Computed values

GGA-PBEsol gives Fe2PtNi (Cmmm) a cell length a of 5.135 Å, a lattice parameter b of 7.334 Å, a unit-cell edge length c of 2.611 Å, a density ρ of 12.34 g/cm3 and an avg. NN distance r_NN of 2.568 Å.

GGA-PBEsol predicts that AlInSe₃ (C2/m) (ε_[100] = +1.5%, uniaxial) has a cell length a of 16.58 Å, a lattice parameter b of 3.912 Å, a unit-cell edge length c of 7.614 Å, a density ρ of 5.226 g/cm3, an avg. NN distance r_NN of 2.550 Å and a minimum first-shell distance around In of 2.549 Å.

GGA-PBEsol predicts that PtZrSi (P4₂22) has a cell length a of 6.149 Å, a unit-cell edge length c of 6.028 Å, a density ρ of 9.164 g/cm3, an avg. NN distance r_NN of 2.613 Å, a minimum first-shell distance around Zr of 2.648 Å and a longest center-to-vertex distance in the Zr coordination polyhedron of 3.074 Å.

rVV10 gives ordered Sn₀.₁₂₅Ge₀.₈₇₅S₀.₁₂₅Se₀.₈₇₅ (Pm) (ε_[001] = +1.5%, uniaxial) a cell length a of 4.480 Å, a lattice parameter b of 3.964 Å, a unit-cell edge length c of 22.93 Å, a density ρ of 4.943 g/cm3, an avg. NN distance r_NN of 2.611 Å and a minimum first-shell distance around Se of 2.605 Å.

PBE+U gives ZrFe₅La₃O₁₄ (P321) a cell length a of 8.349 Å and a unit-cell edge length c of 5.303 Å.

r²SCAN predicts that Nb₃HfN₄ (Imm2) (ε_biax = +1% in the (100) plane) has a cell length a of 2.986 Å, a lattice parameter b of 11.21 Å, a unit-cell edge length c of 5.264 Å, a density ρ of 9.678 g/cm3, an avg. NN distance r_NN of 2.217 Å and a minimum first-shell distance around Hf of 2.249 Å.

r²SCAN predicts that BaYCu2O5 (P4/mmm) (-1.5% biaxial strain in the (001) plane) has a cell length a of 3.804 Å, a unit-cell edge length c of 7.557 Å, a density ρ of 6.580 g/cm3, an avg. NN distance r_NN of 2.075 Å, a minimum first-shell distance around Cu of 1.932 Å and a longest center-to-vertex distance in the Cu coordination polyhedron of 2.022 Å.

GGA-PBEsol predicts that SnNbO₄ (Cmmm) has a cell length a of 6.791 Å, a lattice parameter b of 6.907 Å, a unit-cell edge length c of 3.100 Å, a density ρ of 6.296 g/cm3, an avg. NN distance r_NN of 2.034 Å and a minimum first-shell distance around Nb of 1.994 Å.

GGA-PBEsol predicts that Al₅Ni₄Co (P4/mmm) has a cell length a of 2.844 Å, a unit-cell edge length c of 14.38 Å, a density ρ of 6.117 g/cm3, an avg. NN distance r_NN of 2.470 Å, a minimum first-shell distance around Al of 2.459 Å and a longest center-to-vertex distance in the Al coordination polyhedron of 2.478 Å.

LDA predicts that Ti₂BiNaO₆ (P4mm) (ε_biax = +1% in the (001) plane) has a cell length a of 5.437 Å, a unit-cell edge length c of 3.973 Å, a density ρ of 5.991 g/cm3, an avg. NN distance r_NN of 1.961 Å, a minimum first-shell distance around Na of 2.458 Å and a longest center-to-vertex distance in the Na coordination polyhedron of 2.756 Å. Experimentally, unstrained Na0.5Bi0.5TiO3 (alloy, rhombohedral perovskite, R3c) has a density of 6.01 g/cm³ (ceramic, X-ray density, powder XRD Rietveld).

GGA-PBE gives LiCoF4 (P21/c) (remark: not the ground state) a cell length a of 5.505 Å, a lattice parameter b of 4.776 Å, a unit-cell edge length c of 5.617 Å, a density ρ of 3.503 g/cm3, an avg. NN distance r_NN of 1.924 Å and a cell angle beta (conventional cell) of 114.4 deg. As measured, it has a = 5.447, c = 5.54 Å (Guinier X-ray powder diffraction, on the paper's own axes).

GGA-PBEsol gives FeLaO₃ (Pm3̄m) (at 3 GPa) a cell length a of 3.790 Å, a density ρ of 7.406 g/cm3, an avg. NN distance r_NN of 2.052 Å and an average of the 6 shortest interatomic distances from the Fe site of 1.895 Å. In experiments on FeLaO3 (orthorhombic perovskite, Pbnm setting, Pnma) at ambient pressure, the density is 6.656 g/cm³ (X-ray density).

GGA-PBEsol predicts that BAlPSb (R3m) (at 4 GPa) has a cell length a of 3.120 Å, a unit-cell edge length c of 23.98 Å, a density ρ of 4.697 g/cm3 and an avg. NN distance r_NN of 2.142 Å.

GGA-PBEsol predicts that Cd₃Ni₄Ge₃ (P2/m) (at 15 GPa) has a cell length a of 4.958 Å, a lattice parameter b of 3.914 Å, a unit-cell edge length c of 7.174 Å, a density ρ of 9.422 g/cm3, an avg. NN distance r_NN of 2.369 Å and a minimum first-shell distance around Cd of 2.490 Å.

PBE+D3(BJ) gives InBiSb₂Te₆ (R3m) (at 1 GPa) a cell length a of 4.277 Å, a unit-cell edge length c of 58.57 Å, a density ρ of 7.157 g/cm3, an avg. NN distance r_NN of 3.010 Å, a minimum first-shell distance around Bi of 3.043 Å and a longest center-to-vertex distance in the Bi coordination polyhedron of 3.231 Å.

GGA-PBE gives SrHg2Si2 (Imm2) (+2.4% biaxial strain in the (001) plane) a cell length a of 4.159 Å, a lattice parameter b of 5.356 Å, a unit-cell edge length c of 11.09 Å, a density ρ of 7.329 g/cm3, an avg. NN distance r_NN of 2.724 Å and a minimum first-shell distance around Si of 2.466 Å.

GGA-PBE predicts that Al₉Co₂Eu (P6/mmm) (ε_[11̄00] = +4.5%, uniaxial) has a cell length a of 8.120 Å, a unit-cell edge length c of 3.845 Å, a density ρ of 3.993 g/cm3, an avg. NN distance r_NN of 2.523 Å, a minimum first-shell distance around Eu of 3.476 Å and a longest center-to-vertex distance in the Eu coordination polyhedron of 4.060 Å. In experiments on unstrained Al9Co2Eu (P6/mmm), a = 7.865, c = 3.898 Å (293 K, diffraction).

GGA-PBE predicts that MoP (P-6m2) has a cell length a of 3.243 Å, a unit-cell edge length c of 3.196 Å, a density ρ of 7.240 g/cm3 and an avg. NN distance r_NN of 2.462 Å. Experiment gives it a = 3.23 Å (hP2) and a density of 7.34 g/cm³.

GGA-PBE gives ordered ScIn₀.₅Ga₀.₅O₃ (R3) a cell length a of 5.330 Å, a unit-cell edge length c of 14.38 Å, a density ρ of 5.216 g/cm3 and an avg. NN distance r_NN of 2.038 Å.

GGA-PBE gives Y₂GeO₅ (C2/c) (ε_biax = -1.6% in the (001) plane) a cell length a of 14.70 Å, a lattice parameter b of 6.809 Å, a unit-cell edge length c of 10.79 Å, a density ρ of 4.744 g/cm3, an avg. NN distance r_NN of 1.927 Å and a minimum first-shell distance around Ge of 1.756 Å. When Y2GeO5 (C2/c) is measured, b = 6.829 Å (300 K, powder XRD, on the paper's own axes). When unstrained Y2GeO5 (phase not stated) is measured, the density is 4.83 g/cm³.

GGA-PBEsol predicts that BaSrHfTiO6 (F-43m) has a cell length a of 8.047 Å, a density ρ of 6.976 g/cm3 and an avg. NN distance r_NN of 2.149 Å.

PBE+D3(BJ) predicts that Mo₂WNbSe₈ (Imm2) has a cell length a of 3.318 Å, a lattice parameter b of 25.23 Å, a unit-cell edge length c of 5.745 Å, a density ρ of 7.598 g/cm3, an avg. NN distance r_NN of 2.538 Å and a minimum first-shell distance around Se of 2.532 Å.

GGA-PBEsol predicts that CuAl2-type CrSb₂ (spin-polarized, FM) has a cell length a of 6.415 Å, a unit-cell edge length c of 5.659 Å, a density ρ of 8.430 g/cm3 and an avg. NN distance r_NN of 2.795 Å. In experiments on CrSb2 (loellingite, Pnnm), the density is 7.25 g/cm³ (80 K).

GGA-PBE predicts that W₂MoTaCN₃ (P3m1) has a cell length a of 2.891 Å, a unit-cell edge length c of 11.58 Å, a density ρ of 13.84 g/cm3 and an avg. NN distance r_NN of 2.176 Å.

GGA-PBEsol gives ordered SnGe₀.₅Si₁.₅N₄ (Pm) (ε_biax = -3% in the (001) plane) a cell length a of 7.747 Å, a lattice parameter b of 3.000 Å, a unit-cell edge length c of 8.076 Å, a density ρ of 4.999 g/cm3, an avg. NN distance r_NN of 1.781 Å and a minimum first-shell distance around Sn of 1.958 Å.

GGA-PBEsol gives TaNbRu2 (P4/mmm) (-1.6% biaxial strain in the (001) plane) a cell length a of 2.983 Å, a unit-cell edge length c of 6.913 Å, a density ρ of 12.85 g/cm3, an avg. NN distance r_NN of 2.693 Å, a minimum first-shell distance around Ru of 2.659 Å and a longest center-to-vertex distance in the Ru coordination polyhedron of 3.237 Å.

LDA gives Ni₃PdSi₄ (Pm) (ε_biax = +1% in the (001) plane) a cell length a of 5.259 Å, a lattice parameter b of 3.383 Å, a unit-cell edge length c of 5.584 Å, a density ρ of 6.600 g/cm3, an avg. NN distance r_NN of 2.286 Å and a minimum first-shell distance around Si of 2.224 Å.

GGA-PBE gives VTbDyB₂ (Pnma) a cell length a of 6.734 Å, a lattice parameter b of 5.217 Å and a unit-cell edge length c of 10.52 Å.

PBE+D3(BJ) predicts that ordered TaW₀.₅Mo₀.₅S₄ (Pmm2) (ε_[100] = +0.8%, uniaxial) has a cell length a of 3.258 Å, a lattice parameter b of 11.96 Å, a unit-cell edge length c of 5.597 Å, a density ρ of 6.840 g/cm3, an avg. NN distance r_NN of 2.422 Å and a minimum first-shell distance around Ta of 2.445 Å.

r²SCAN predicts that AuCa₂N (Fm3̄m) has a cell length a of 6.716 Å, a density ρ of 6.385 g/cm3, an avg. NN distance r_NN of 2.908 Å, a minimum first-shell distance around Ca of 2.908 Å and a longest center-to-vertex distance in the Ca coordination polyhedron of 2.908 Å.

GGA-PBE gives In₂Al₇Ni₆ (R3) (ε_[11̄00] = -1.2%, uniaxial) a cell length a of 7.056 Å, a unit-cell edge length c of 15.25 Å, a density ρ of 5.791 g/cm3, an avg. NN distance r_NN of 2.458 Å, a minimum first-shell distance around Ni of 2.431 Å and a longest center-to-vertex distance in the Ni coordination polyhedron of 2.849 Å.

GGA-PBEsol predicts that AlScMgO₄ (R3m) (at 8 GPa) has a cell length a of 3.199 Å, a unit-cell edge length c of 24.46 Å, a density ρ of 3.683 g/cm3, an avg. NN distance r_NN of 1.902 Å, a minimum first-shell distance around Al of 1.830 Å and a longest center-to-vertex distance in the Al coordination polyhedron of 1.850 Å.